Calculated properties

[HSE06] ordered Zn0.5Cd0.5Se in P-4m2: computed energy band gap = 1.8 eV [lab value: Zn0.5Cd0.5Se (alloy, F-43m): band gap = 2.1 eV (experimental value quoted from Adachi's 2009 compilation)]